First-principles data

formula; symmetry; system; method; remark; result; measured
(110) NiCu2 surface; Immm, orthorhombic; 10.2 Å thick layer; PBEsol; doubtful; DOS near E_F (about ±0.2 eV) 0.674 states/eV per atom; -
In4GaSb4As; Imm2, orthorhombic; -; LDA; -; formation energy -0.12 eV per atom; -
SnHfGeSiO8; Imm2, orthorhombic; -; PBEsol; -; average distance between Hf and its 6 nearest neighbours 2.048 Å; -
(11-20) MgZnSe2 surface; R3m, rhombohedral; 12.2 Å thick layer; PBEsol+D3(BJ); doubtful: it includes the strain energy of another functional's geometry; surface energy per unit area 0.66 J/m2; -
marcasite-type RuP2; -; -; PBEsol; -; "cell length a 5.103 Å; b lattice parameter 5.869 Å; lattice parameter c 2.862 Å; density 6.317 g/cm3; average nearest-neighbor distance 2.271 Å; average distance between Ru and its 6 nearest neighbours 2.353 Å"; a = 5.117, b = 5.891, c = 2.871 Å (diffraction, on the paper's own axes), density = 6.26 g/cm³ (loellingite, 298 K)
Cs4LiAgV2O8; Cm; -; PBE; doubtful; hole effective mass m_h* harmonically averaged over directions 7.303 m_0; -
IrPtSi2; P21/m; (010) surface, 5.3 Å film; PBE; -; DOS near E_F (about ±0.2 eV) 0.450 states/eV per atom; -
Cu3Zn2Pd; P-3m1, trigonal; -; PBE; -; DOS near E_F (about ±0.4 eV) 0.308 states/eV per atom; -
(101) CuAl2-type FeGe2 surface; -; 9.4 Å thick layer; PBE; not the ground state; net spin moment 0.49 μB per atom; -
ZrTiH4; C2/m, monoclinic; neutral vacancy on the titanium sublattice (VTi), periodic cell with 24 atoms; WC; doubtful: the average over energy may be far from the value at the Fermi level itself, and can even change the other way; DOS near E_F (about ±0.4 eV) 0.304 states/eV per atom; -
LiGaSe2; R3m; -; PET-OMAD-S (machine-learned potential); -; formation energy -0.78 eV per atom; -
Sb2S3; R-3m, rhombohedral; nanosheet, 3-layer; SCAN; -; EA 5.14 eV; -
VTaO4; Cmmm, orthorhombic; -; PET-OMat-S (machine-learned potential); -; cell volume per atom 11.5 Å^3/atom; -
(110) ZrSiO4 surface; F-43m, cubic; 5.8 Å thick layer; HSE06@PBE; -; ionization potential 6.68 eV; -
CoFe; -; (001) film, about 8 Å thick ({110} on the underlying cubic axes), with Ru for the outermost Fe; r²SCAN; -; "DOS near E_F (about ±0.2 eV) 1.234 states/eV per atom; spin polarization near the Fermi level -35.25 %; highest spin magnetic moment among all atomic sites 2.037 μB"; -
Fe4Pt5Ni7; Cmm2, orthorhombic; -; PBEsol; -; cell volume per atom 12.3 Å^3/atom; -